Simulation summary

In the lab, LaTaN2O (alloy, Imma) shows a band gap of 2.0 eV (optical measurement). LaTaN2O (Fmmm, No. 69) was studied in PBE0, where its computed Eg (direct) equals 2.331 eV.